Within PBEsol, the (111) facet of dinickel boride (Ni2B) in Fm-3m, no. 225 (8.3-Å-thick slab) is found to have a WF of 4.74 eV. Within HSE06, Br substituting for I in a sheet of ZrS2I2 (1 in 12) is found to have an IP of 6.75 eV. a Pt2GeSn(100) slab in Pmmn, no. 59 (6.0-Å-thick slab) was studied in PBEsol, where its WF equals 4.68 eV. Within r²SCAN, lanthanum(III) oxide (La2O3) in R-3c, no. 167 is found to have a mean atomic volume of 17.6 Å³ per atom. Experiment gives La2O3 (Ia-3) a volume of 18.62 Å³/atom (diffraction). Neutral antisite silicon on the nickel sublattice (SiNi) in MnP-type nickel monosilicide (supercell size: 32 atoms) was studied in r²SCAN, where its electronic DOS in a window of about ±0.4 eV centered on the Fermi energy equals 0.319 states/eV per atom. A neutral vacant ruthenium site (VRu) (14-fold site) in Hf3TaRu4 in P4/mmm, no. 123 (vs. pure elements, 32 atoms/cell) was studied in PET-OMAD-S (machine-learned potential), where its ΔE_f equals 2.56 eV. Within PET-MAD-S 1.6 (machine-learned potential), B2CV6 in R-3 is found to have a compression modulus of 190 GPa. A (11-20) slab of LiCrSe2 (t_film ≈ 7 Å, surface ∥ parent {110}_cubic) was studied in EV93, where its largest atomic spin magnetic moment equals 3.042 μB. Within r²SCAN, Cd4Zn6SeS3Te6 in Cm, no. 8 is found to have an electron effective mass m* of 0.12 m0. Within r²SCAN, the (010) surface of SrZrSe3 in Pnma (3.9 Å film) is found to have a surface energy σ of 0.37 J/m². Within PET-OMat-S (machine-learned potential), InAl4AsSbP3 in Cm is found to have a compression modulus of 66 GPa. a TaMoB(001) slab in Cmcm, no. 63 (6.3-Å-thick slab) was studied in HSE06, where its WF equals 3.78 eV. Within GAM, a rhodium-for-cobalt substitution (RhCo) (site 2 of 2) in CaCo2P2 in P3221, no. 154 (on 1 of 12 sublattice sites) (remark: doubtful: it includes the strain energy of another functional's geometry) is found to have a substitutional energy of -0.73 eV. Within HISS, La3In2Ga2 in C2/m is found to have a calculated energy band gap of 0.00 eV. Within PBEsol, a NdSBr(010) slab in P21/c, no. 14 (7.0-Å-thick slab) is found to have a largest atomic spin magnetic moment of 3.081 μB. Ga substituting for Al (next to 3 Al, 2 Ni and 3 Pt) in PtNi3Cu2Al4 in P3m1 (1 in 16) was studied in r²SCAN+SOC, where its electronic DOS in a window of about ±0.4 eV centered on the Fermi energy equals 0.471 states/eV per atom.